Simulation summary

SCAN gives a sheet of Pt4Se3S3Te2 a calculated band gap of 0.32 eV.
PBE+D3(BJ) gives monoclinic In₂AlGaS₂Se₂ in Pm, #6 a volume of 25.2 Å³/atom.
HSE06@PBE predicts that a (111) slab of elemental silicon (Si) (12.5 Å film, hydrogen-capped) has a calculated band gap of 1.60 eV. Experiment gives bulk Si (diamond cubic, Fd-3m) a band gap of 1.1 eV.
HSEsol predicts that the trigonal Al₂PAs(112̄0) surface in P3m1, #156 (9.9 Å film) has a calculated band gap of 2.32 eV.
r2SCAN meta-GGA gives a neutral Zr vacancy in tetragonal HfZr₂TiN₄ in P4/mmm, #123 (32-atom cell, from the pure elements) a defect formation energy of 3.07 eV.
GGA-PBE gives the L12-ordered Au₃Cu(111) surface (6.9 Å film) (remark: doubtful: it includes the strain energy of another functional's geometry) a surface energy of 0.79 J/m2.
GGA-PBE predicts that a (10-10) film of BaTaS3 (about 12 Å thick) (remark: doubtful) has a density of states within about 0.2 eV of the Fermi level of 0.273 states/eV per atom.
rev-vdW-DF2 predicts that a sheet of Td-WSe2 in Pmn21 (2 layers) has a calculated band gap of 0.00 eV. In experiments on WSe2 (1H monolayer, P63/mmc), the optical gap is 1.74 eV (monolayer, 10 K, reflectance contrast).